Calculated properties

Compound	Symmetry	System	measured	Method	Volume [Å³/atom]
monoclinic Sb4Se3SI4	Pm	+1% uniaxial strain along [100]	-	PET-OMAD-S+D3(BJ) (machine-learned potential)	27.8
cubic germanium monoselenide	-	-	GeSe (Pnma): volume = 22.57 Å³/atom (diffraction)	DFT (r2SCAN)	22.0
tetragonal AlSc4N5	I4/m	+1.5% uniaxial strain along [001]	-	DFT-PBEsol	10.8
YP	Fm-3m	-	volume = 22.69 Å³/atom (diffraction)	SevenNet-l3i5 (machine-learned potential)	22.9
rhombohedral Li2HfMoO6	R3	-1.5% uniaxial strain along [0001]	-	DFT-PBEsol	10.5
tetragonal Ca2RuTaO6	I4/m	-	-	DFT-PBE	12.1
Co4HfZrSi4	C2/m	-	-	SevenNet-0 (machine-learned potential)	13.5
trigonal CdZn5O6	P3m1	at 4 GPa	-	WC	12.1
orthorhombic In2B3N4P	Imm2	-	-	PET-OMat-S+D3(BJ) (machine-learned potential)	10.4
Ni4AgCuSn2	P4/mmm	-3% biaxial strain in the (100) plane	-	SevenNet-l3i5 (machine-learned potential)	13.8
tetragonal YBaCuFeO5	P4mm	-	-	CHGNet 0.3.0 (machine-learned potential)	13.7
tetragonal CaMgNH	I-4m2	-	-	PET-MAD-S 1.6 (machine-learned potential)	13.2
nantokite (cuprous chloride)	-	-	volume = 19.90 Å³/atom (diffraction)	PBE+D3(BJ)	19.2
PtAl2	P4/mmm	-	PtAl2 (Fm-3m): volume = 17.20 Å³/atom (diffraction)	DFT-PBEsol	17.3
In3GaN4	P3m1	+1.6% uniaxial strain along [0001]	-	LAK	15.2
cubic hafnia	-	-	volume = 11.15 Å³/atom (diffraction)	DFT (r2SCAN)	10.6
Zn2SeTe	P3m1	-	-	DFT-PBE	26.6
orthorhombic SrCaZr2O6	Cmmm	-	-	MACE-MPA-0+D3(BJ) (machine-learned potential)	13.8
monoclinic MgCd2HgTe4	Cm	-	-	DFT-PBEsol	34.1
cesium hexaiodostannate double perovskite	-	-	volume = 43.67 Å³/atom (293 K, diffraction)	DFT (LDA)	40.4
HfZr3Si4	Pmmm	-	-	DFT (r2SCAN)	18.1
monoclinic RuRh	P2/m	+0.75% biaxial strain in the (010) plane	-	DFT-PBE	14.1
δ-MoN	P63mc	+1.5% uniaxial strain along [0001]	unstrained MoN (P63mc): volume = 10.01 Å³/atom (diffraction)	PET-MAD-S 1.6 (machine-learned potential)	10.1
tetragonal Mg2Ir5NiC2	P4/mbm	-	-	DFT-PBE	12.7
rhombohedral B6N5P	R32	-	-	rev-vdW-DF2	10.0
rhombohedral Pb2Si3C3Sn2	R3m	-	-	MACE-MPA-0 (machine-learned potential)	18.9
orthorhombic TiTaW6	Pmmm	-	-	PET-MAD-S 1.6 (machine-learned potential)	16.2
trigonal Sn4SSeTe6	P3m1	-	-	rev-vdW-DF2	29.6
cubic Fe3Pb	Fm-3m	-	-	DFT-PBE	14.5
tetragonal Ge2SiN4	I-42d	-1.5% uniaxial strain along [100]	-	MACE-MPA-0+D3(BJ) (machine-learned potential)	10.8
orthorhombic HfZr2GeO8	Amm2	at 1.5 GPa	-	DFT-PBEsol	10.8
W2Ta2S3Se5	P3m1	-	-	PBE+D3(BJ)	19.6